formula, symmetry, system, theory, remark, result, lab value
AlOPSe2Te, P1, -, DFT-LDA, -, harmonic mean of the directional hole effective masses 0.988 m_e, -
yttrium palladium phosphide (YPdP), P6_3/mmc, -, HISS, -, lowest q = 0 optical phonon frequency ν_opt (minus sign if imaginary) 53.39 1/cm, -
GeB2ZrS3O3, P1, -, r2SCAN meta-GGA, -, mean atomic volume 17.5 Å3/atom, -
InMnGaF6, P312, "+3% biaxial strain in the (0001) plane, other dimensions held", AM05, -, magnetic moment per atom 0.56 μB/atom, -
copper gallium oxide (CuGa5O8), F-43m, -, DFT (PBEsol), -, mean atomic volume 10.4 Å3/atom, -
lead cadmium telluride (PbCd5Te6), R3, -, mBJ, -, CBM effective mass 0.20 m_e, -
Cu8F6S, R-3, -, r2SCAN+D4, -, mean atomic volume 11.9 Å3/atom, -
Li2CdSnBr6, R3, -, r2SCAN meta-GGA, doubtful, CBM effective mass 1.02 m_e, -
FeB-type TiSi, Pnma, -, DFT (PBEsol), -, lowest q = 0 optical phonon frequency ν_opt (minus sign if imaginary) 171.0 1/cm, -
Ca2AsSb2, Immm, -, DFT (PBEsol), -, heat of formation -0.79 eV atom⁻¹, -
Mg3PbSeTe3, Pmm2, -, HISS, -, calculated lowest direct band-gap energy E_dir 2.569 eV, -
BiNa2SeTe3Y, Pm, "biaxial ε∥ = +1%, (010) plane", r2SCAN meta-GGA, -, mean atomic volume 31.4 Å3/atom, -
Ga2S3Te2, C2/m, -, rVV10, -, mean atomic volume 26.5 Å3/atom, -
calcium aluminum carbide (Ca2AlC4), I4/mmm, -, r2SCAN+D3(BJ), -, heat of formation 1.26 eV atom⁻¹, -
calcium zinc oxide (CaZnO2), I4_1/amd, -, SevenNet-0 (machine-learned potential), -, heat of formation -2.15 eV atom⁻¹, -
intermetallic Ir2PdZn4, I4/mmm, -, DFT (PBEsol), -, lowest q = 0 optical phonon frequency ν_opt (minus sign if imaginary) 45.70 1/cm; 300 K lattice-scattering resistivity in the basal plane 5.904 μΩ-cm; c-axis ρe-ph at room temperature 13.01 μΩ-cm; total EPC strength λ 0.124; electron mean free path at room temperature 30.79 nm, -
intermetallic Nb2MoCu, P4/mmm, -, SCAN, -, average DOS within approximately ±0.2 eV of the Fermi level 0.796 states/eV per atom; average Fermi velocity 3.554 10⁵ m/s, -
cesium rubidium telluride (CsRbTe), P4/nmm, "biaxial ε∥ = -3%, (001) plane", PBEsol+D3(BJ)-ATM, -, low-frequency dielectric constant 5.6, -
As5GaIn6Sb2, R3m, -, DFT (PBEsol), -, elastic constant C44 22.40 GPa; isotropic Poisson ratio (VRH) 0.293; Vickers hardness (empirical model) 3.812 GPa; isotropic aggregate VP 3.921 km/s; vt (polycrystal) 2.122 km/s; θD from elastic constants 229.2 K, -
D019 Fe3Ga, -, -, PET-OMat-S (machine-learned potential), -, mean atomic volume 12.2 Å3/atom, Fe3Ga (Pm-3m): volume = 12.67 Å³/atom (diffraction)
barium strontium sulfide (Ba2SrS3), P-3m1, -, PET-OMAD-S (machine-learned potential), -, G_VRH 25.82 GPa; E_VRH 65.42 GPa; elastic constant C11 78.37 GPa; elastic constant C12 26.42 GPa; elastic constant C13 34.80 GPa; elastic constant C33 72.16 GPa, -
intermetallic MnFe2Co, R-3m, -, r2SCAN meta-GGA, -, heat of formation 0.09 eV atom⁻¹, -
intermetallic LaAg2Au2In, Imm2, -, r2SCAN meta-GGA, -, ρ 11.29 g/cm³; ⟨dNN⟩ 2.947 Å; lattice parameter a 5.582 Å; b-axis lattice constant 5.692 Å; lattice constant c 7.993 Å; mean interatomic distance between silver and its 6 nearest neighbouring atoms 2.812 Å, -
intermetallic Ti3Pt, Pm-3n, "biaxial ε∥ = -1%, (111) plane", HSEsol+SOC, -, average DOS within approximately ±0.2 eV of the Fermi level 0.835 states/eV per atom; energy difference ΔE with respect to the unstrained lattice 2.245 meV per atom; avg. in-plane stress (+ = tension) -2.390 GPa, -